DFT-HSE06 run on alpha-AgMgSb finished: calculated band gap = 0.3 eV; vs expt.: band gap 0.16 eV (estimate from experiment)
DFT-r2SCAN run on Cd2Sn2GeTe3Se2 (R3m) finished: bulk modulus B = 39 GPa
r²SCAN+rVV10 run on tetragonal Cd2HgSe4Zn (I-42m, no. 121) finished: rigidity modulus = 17 GPa, Young modulus = 46 GPa
r²SCAN+rVV10 run on trigonal SbSe2 (P-3m1, no. 164) finished: rigidity modulus = 13 GPa, Young modulus = 34 GPa